Simulation summary

Within PBEsol, Ga$_2$HfMg (space group P4/mmm) (remark: without LO-TO splitting) is found to have a highest Γ-point phonon frequency of 300 cm⁻¹.
SrCaNCl (space group P63mc) was studied in PBEsol, where its static dielectric constant equals 14.6.
Within HSE06, MgBe$_3$SeTe$_3$ (space group R3m) (uniaxially strained by -2.4% along [0001], zero transverse strain) is found to have a calculated E$_g$ of 2.28 eV.
Al$_2$Bi$_2$BaO$_7$ (space group R32) ((0001) in-plane biaxial strain of -0.75%) was studied in AM05, where its calculated smallest direct gap equals 3.192 eV.
Fe2Al3Ga (space group C2) (+1% biaxial strain in the (001) plane) was studied in PBEsol (remark: without LO-TO splitting), where its highest Γ-point phonon frequency equals 480 cm⁻¹.
Within HSE06, bismuth disulfide (space group C2/c) is found to have a lowest Γ-point phonon frequency excluding acoustic modes (imaginary reported as negative) of -82.12 cm⁻¹.
Within r2SCANh, ZnAg$_2$SiSe$_2$S$_2$ (space group C2) is found to have a calculated E$_g$ of 2.37 eV.
InCdSbS (space group Cm) was studied in PBEsol, where its highest Γ-point phonon frequency of the simulation cell equals 272.0 cm⁻¹.
InWTi$_2$ (space group P4/mmm) was studied in PET-OMat-S (machine-learned potential), where its elastic stiffness c44 equals 76.68 GPa, its Poisson's ratio ν$_H$ in the Hill approximation equals 0.277, its v$_L$ (polycrystal) equals 4.911 km/s, its polycrystalline transverse sound velocity equals 2.729 km/s and its Debye temperature (elastic) equals 347.1 K.
GePbS$_4$ (space group I$\bar{4}$) was studied in HSE06, where its volume per atom equals 28.1 Å3/atom.
Within r2SCAN, YTiHfIr₂ (space group No. 119) is found to have an electron-phonon resistivity at 300 K of 55.6 μΩ·cm.
Within PBEsol, CaNaAs (space group F$\bar{4}$3m) is found to have a calculated E$_g$ of 1.63 eV.
Within r2SCAN, 2-manganese tetraphosphide ((010) in-plane biaxial strain of -2%) is found to have a strain energy of 15.27 meV per atom and a mean in-plane stress σ$_∥$ (positive = tensile) of -8.802 GPa.
Within PBEsol, Al$_3$Ga$_2$InSb$_6$ (space group P3m1) (+2% (11$\bar{2}$0) biaxial strain, out-of-plane dimension fixed) is found to have a lowest Γ-point phonon frequency excluding acoustic modes (imaginary reported as negative) of 27.42 cm⁻¹.
SnGe$_4$C (space group I$\bar{4}$m2) was studied in PET-OMAD-S (machine-learned potential) (remark: doubtful: the cell is unstable against strain in DFT), where its polycrystalline shear modulus in the Voigt-Reuss-Hill approximation equals 31.54 GPa, its Hill-averaged Young's modulus equals 83.47 GPa, its elastic stiffness c11 equals 118.2 GPa, its elastic stiffness c12 equals 55.96 GPa, its elastic stiffness c13 equals 60.29 GPa and its elastic stiffness c33 equals 118.5 GPa.
Within rVV10, TiTe2 (space group R-3m) is found to have a volume per atom of 28.8 Å3/atom. When TiTe2 (P-3m1) is measured, the volume is 26.76 Å³/atom (diffraction).
PdTl$_2$Cl$_3$Br (space group Amm2) (uniaxial strain ε = -1.6% along [001]) was studied in r2SCAN, where its static dielectric constant equals 11.7.
AgSc$_5$S$_8$ (space group F$\bar{4}$3m) was studied in PBEsol, where its E$_f$ equals -1.74 eV/atom.
CaHfNi2 (space group P4/mmm) was studied in r2SCAN+rVV10, where its D(E) averaged from about 0.2 eV below to about 0.2 eV above E$_F$ equals 0.607 states/eV per atom and its mean Fermi velocity ⟨v$_F$⟩ equals 4.399 10⁵ m/s.
cesium hexachloroplumbate(IV) (space group P$\bar{3}$m1) was studied in PET-OMat-S (machine-learned potential), where its volume per atom equals 35.6 Å3/atom. In experiments on Cs2PbCl6 (Fm-3m), the volume is 31.38 Å³/atom (diffraction).
CuPt$_4$ (space group I4/mmm) was studied in PBEsol, where its E$_f$ equals -0.05 eV/atom.
SrCa2O3 (space group P-3m1) was studied in MACE-MPA-0+D3(BJ) (machine-learned potential), where its elastic stiffness c44 equals 75.02 GPa, its Poisson's ratio ν$_H$ in the Hill approximation equals 0.222, its v$_L$ (polycrystal) equals 7.101 km/s, its polycrystalline transverse sound velocity equals 4.247 km/s and its Debye temperature (elastic) equals 569.7 K.
Within HISS+SOC, Zr2WTiSi4 (space group Pm) is found to have a calculated E$_g$ of 0.00 eV.
Mg$_4$GeSe$_3$S$_2$ (space group Cm) was studied in HSE06, where its volume per atom equals 19.8 Å3/atom.
Within LDA, BaPdSi2 (space group R-3m) is found to have a volume per atom of 21.5 Å3/atom.
Within HSE06, CdAg$_2$Se$_4$ (space group I4$_1$/a) is found to have an E$_f$ of -0.05 eV/atom.
Within r2SCAN+rVV10, rhombohedral lanthanum ferrite (space group R$\bar{3}$c) ((0001) in-plane biaxial strain of -2.4%) is found to have a volume per atom of 11.7 Å3/atom. When unstrained LaFeO3 (Pnma) is measured, the volume is 12.10 Å³/atom (50 K, diffraction).
Within PET-OMAD-S (machine-learned potential), ZrSiC$_2$ (space group P3m1) ((0001) in-plane biaxial strain of -1.2%) is found to have a volume per atom of 13.1 Å3/atom.
gallium arsenate (space group I$\bar{4}$) was studied in PBEsol, where its E$_f$ equals -1.54 eV/atom. In experiments on GaAsO4 (P3121), the formation enthalpy is -240.6 kcal/mol (298 K).
Within r2SCAN+D3(BJ), ordered KSnSe$_{2.5}$S$_{0.5}$ (space group P1) is found to have a hole conductivity effective mass (directional harmonic mean) of 1.269 mₑ and an alloy formation enthalpy from the P$\bar{1}$ parent compounds KSnS$_3$ and KSnSe$_3$ of 9.947 meV per atom.
Within DD-r2SCANH, CsBrF$_2$ (space group Pnnm) (+1.5% (010) biaxial strain, out-of-plane dimension fixed) is found to have a calculated smallest direct gap of 8.112 eV.
Within r2SCAN+rVV10, ordered FrMnBr$_{0.5}$Cl$_{2.5}$ (space group Amm2) (uniaxial strain ε = +1.6% along [100]) (remark: not the ground state) is found to have a highest spin moment of any atom of 4.552 μB, a strain energy of 1.200 meV per atom and a uniaxial stress (tension positive) of 0.807 GPa.